Calculated properties

* barium chromium fluoride (BaCrF₆) in R-3m, AFM stacking of FM (0001) layers: DFT (r2SCAN) net magnetic moment μ 0.00 μB per atom
* Ni6Al in R-3: DFT (PBEsol) net magnetic moment μ 0.14 μB per atom
* cesium erbium selenide (CsErSe₂) in R-3m: DFT (PBEsol) net magnetic moment μ 0.74 μB per atom
* sodium strontium iron fluoride (NaSrFe₂F₇) in Imma: PBE+U net magnetic moment μ 0.00 μB per atom
* Mn-Mo-Pt-Ni compound Mn₂Mo₃Pt₂Ni₃ in P4/mmm, -2% equibiaxial strain in (110): DFT (PBEsol) (remark: doubtful: a reported test of magnetic order or of stability may not show what is said of it) net magnetic moment μ 0.75 μB per atom
* manganese boride (MnB₂) in Pmmn: optPBE-vdW net magnetic moment μ 0.10 μB per atom; vs expt.: MnB2 (AlB2 type, P6/mmm): saturation moment per atom 0.0833 μB (bulk magnetic measurements)
* cadmium manganese telluride (CdMnTe₂) in Cm: DFT (PBEsol) net magnetic moment μ 0.00 μB per atom
* RuF2Br2 in Cmmm: hybrid DFT (HSE06) (remark: not the ground state) net magnetic moment μ 0.40 μB per atom
* Cl₃CrFTl₂ in Immm: r2SCAN+rVV10 net magnetic moment μ 0.57 μB per atom
* Cu3Au-type InNi₃, ferromagnetic order: DFT (r2SCAN) net magnetic moment μ 0.22 μB per atom
* CuDyOSe in P4/nmm: mBEEF net magnetic moment μ 1.24 μB per atom
* manganese aluminum telluride (Mn₃AlTe₆) in Pm, under an applied pressure of 4.5 GPa: DFT (LDA) net magnetic moment μ 0.84 μB per atom
* iron nickel selenide (FeNiSe₄) in P2₁/c: hybrid DFT (HSE06) net magnetic moment μ 0.33 μB per atom
* sodium rhodium fluoride (NaRhF₆) in R-3, +1% equibiaxial strain in (0001), other strain components zero: hybrid DFT (HSE06) net magnetic moment μ 0.25 μB per atom
* uranium rhodium silicide (URh₂Si₂) in P4/nmm: PBEsol+SOC net magnetic moment μ 0.17 μB per atom
* Fe-Mn-Ni compound Fe₂MnNi in Fm-3m: rVV10 net magnetic moment μ 1.75 μB per atom
* Fe2PtAl3 in P4/mmm, +2% uniaxial strain along [100]: SOGGA net magnetic moment μ 0.09 μB per atom
* zirconium tungsten chromium nitride (ZrW₃CrN₅) in R3m: DFT (r2SCAN) net magnetic moment μ 0.29 μB per atom
* Mn4RhPdNi2 in Cmmm, at 10 GPa: DFT (PBEsol) net magnetic moment μ 0.77 μB per atom
* Cu-Fe-Pb compound CuFePb in P4/nmm, lattice fixed to that of CuFeSb: SCAN+rVV10 net magnetic moment μ 0.89 μB per atom
* Mn-Os compound Mn₇Os in I4/mmm: DFT (PBEsol) net magnetic moment μ 0.12 μB per atom
* magnesium zinc vanadium oxide (Mg₃ZnV₂O₈) in R-3m: PBE0 net magnetic moment μ 0.14 μB per atom
* Nb-Ni-Co compound NbNi₄Co in F-43m: hybrid DFT (HSE06) net magnetic moment μ 0.57 μB per atom
* CoFO in P4₁2₁2, two-up, two-down spin sequence: DFT (LDA) net magnetic moment μ 0.00 μB per atom
* MnGaGe in P4/nmm, +2% biaxial strain in the (001) plane, other dimensions held: DFT (PBEsol) net magnetic moment μ 0.56 μB per atom; vs expt.: unstrained MnGaGe (P4/nmm): saturation moment per atom 0.5533 μB (4.2 K, saturation magnetization)
* Fe-Ir-Pt-Ni compound Fe₃Ir₂Pt₄Ni₃ in P2/m, lattice fixed to that of Fe₃Co₂Pt₄Ni₃: DFT (PBEsol) net magnetic moment μ 1.07 μB per atom
* rubidium cerium sulfide (RbCeS₂) in R-3m, [11-20], [0001] shear strain component = +2.25%: hybrid DFT (HSE06) net magnetic moment μ 0.25 μB per atom
* Mg-Mn-Cu-Zn compound MgMnCu₄Zn₂ in P4/mmm, +1.5% equibiaxial strain in (100): DFT (PBEsol) net magnetic moment μ 0.00 μB per atom
* vanadium molybdenum oxide (VMo₂O₈) in P-3m1: v2-sregTM net magnetic moment μ 0.09 μB per atom
* S₆Se₄Sn₄V in P3m1: optB88-vdW net magnetic moment μ 0.07 μB per atom
* Mo6Co7 in R-3m: DFT (r2SCAN) net magnetic moment μ 0.90 μB per atom
* iron palladium sulfide (FePdS₂) in P-6m2, uniaxially strained by -3% along [0001], zero transverse strain: OFR2 net magnetic moment μ 0.20 μB per atom